Simulation summary

Within DFT-HSE06, Zn3P2S8 (space group P-4n2, #118) is found to have a calculated minimum direct band gap of 3.56 eV, a density of 3.00 g cm⁻³ and an energy above the lowest-energy combination of other phases of 5 meV atom⁻¹. Experimentally, Zn3P2S8 (P-4n2) has a band gap of 3.12 eV (optical). Within DFT-r2SCAN, a (2 1 1) slab of OsWTa2 (space group Fm-3m, #225) is found to have a work function of 4.1 eV. MgAs2O6 (space group P-31m, #162) was studied in DFT-HSE06, where its E_f equals -1.7 eV atom⁻¹. Ni5Pd2 (space group Ibam) was studied in PBEsol+DMFT at 600 K with a fixed double counting, paramagnetic, where its paramagnetic DMFT band gap equals 0.0 eV, its DMFT mass enhancement 1/Z equals 2.40, its DMFT Sommerfeld coefficient per mole of formula units equals 177.7 mJ/(mol K²), its highest DMFT-calculated instantaneous local moment along the quantization axis equals 1.05 μ_B and its max. long-lived local moment m_z (DMFT, PM phase) equals 0.45 μ_B. Fe6LiGe6 (space group P6/mmm, #191) was studied in DFT-r2SCAN, where its density equals 7.31 g cm⁻³, its energy above the lowest-energy combination of other phases equals 3 meV atom⁻¹, its atomization energy per atom equals 4.16 eV atom⁻¹ and its total density of states (TDOS) at E_F equals 0.41 per eV per atom. In experiments on Fe6LiGe6 (hexagonal, P6/mmm), the density is 7.21 g/cm³ (directly measured, not X-ray density). Within DFT-HSE06, HgAg2SiSe4 (space group I-4, #82) is found to have an E_f of -0.4 eV atom⁻¹. pyrochlore In2Mn2O7 was studied in r2SCAN+U, where its bulk modulus B_0 equals 219 GPa. In experiments on it, the bulk modulus is 240 GPa (powder, high-pressure X-ray diffraction). CaPbAl4O8 (space group Imm2) was studied in DFT-r2SCAN, where its density equals 4.46 g cm⁻³, its energy above the lowest-energy combination of other phases equals 24 meV atom⁻¹ and its atomization energy per atom equals 6.00 eV atom⁻¹.